Computed values

Within PBEsol, orthorhombic ordered Ga0.5Al0.5As (Pmc21, #26) is found to have a computed band-gap energy of 1.0 eV. wolframite WNiO4 (-0.75% uniaxial strain along [001]) was studied in PBEsol, where its a equals 4.542 angstrom, its b lattice parameter equals 5.639 angstrom, its unit-cell parameter c equals 4.856 angstrom, its theoretical density equals 8.184 g/cm3, its avg. NN distance rNN equals 1.875 angstrom and its shortest W–neighbor distance in the first coordination shell equals 1.811 angstrom. When WNiO4 (P2/c) is measured, a = 4.6, b = 5.666, c = 4.912 Å (powder X-ray diffraction, on the paper's own axes). Within LDA, trigonal ScAlO3 (P3m1, #156) (at 4.5 GPa) is found to have a computed band-gap energy of 3.8 eV. Within RPBE, monoclinic PdTi3Si4 (Pm, #6) is found to have a mean atomic volume of 15 Å³/atom. double perovskite NbScBa2O6 (Fm-3m, #225) (+1.6% biaxial strain in the (001) plane) was studied in PBEsol, where its lowest optical phonon frequency at Γ (imaginary shown as negative) equals 76.31 1/cm, its mean clamped-ion dielectric constant equals 5.247, its directionally averaged long-wavelength refractive index equals 2.291 and its birefringence n∥ − n⊥ relative to the optic axis equals 0.014. cubic RuCs2Cl6 (Fm-3m, #225) was studied in PBEsol, where its net spin moment equals 0.2 μB per atom. monoclinic Ga3In3N4Sb2 (Cm, #8) (+1.5% biaxial strain in the (100) plane) was studied in PBEsol, where its a equals 12.63 angstrom, its b lattice parameter equals 3.522 angstrom, its unit-cell parameter c equals 10.40 angstrom, its theoretical density equals 6.530 g/cm3, its avg. NN distance rNN equals 2.136 angstrom and its shortest In–neighbor distance in the first coordination shell equals 2.145 angstrom. orthorhombic ordered Sn0.5Si0.5O2 (C2221, #20) was studied in PBE, where its a equals 7.432 angstrom, its b lattice parameter equals 7.442 angstrom, its unit-cell parameter c equals 7.571 angstrom, its theoretical density equals 3.344 g/cm3, its avg. NN distance rNN equals 1.693 angstrom and its shortest Si–neighbor distance in the first coordination shell equals 1.640 angstrom. tetragonal NiIrGeSi (P4mm, #99) was studied in LDA, where its average DOS within approximately ±0.2 eV of the Fermi level equals 0.392 states/eV per atom and its mean Fermi speed equals 4.799 10⁵ m/s. orthorhombic AlGaIn2As4 (Pmm2, #25) (+1.5% biaxial strain in the (100) plane) was studied in PBE, where its maximum first-shell In–neighbour separation r_max equals 2.678 angstrom and its εzz (z normal to the (100) plane) equals -0.885 %. Within PET-MAD-S 1.6 (machine-learned potential), monoclinic Ti8CN3 (P2/m, #10) is found to have a lowest optical phonon frequency at Γ (imaginary shown as negative) of 131.2 1/cm. An ultrathin sheet of ZrSSe (+3% biaxial strain in its plane) was studied in PET-OMat-S (machine-learned potential), where its E(ε) − E(0) equals 17.03 meV per atom and its average in-plane stress (tensile positive) equals 2.133 N/m.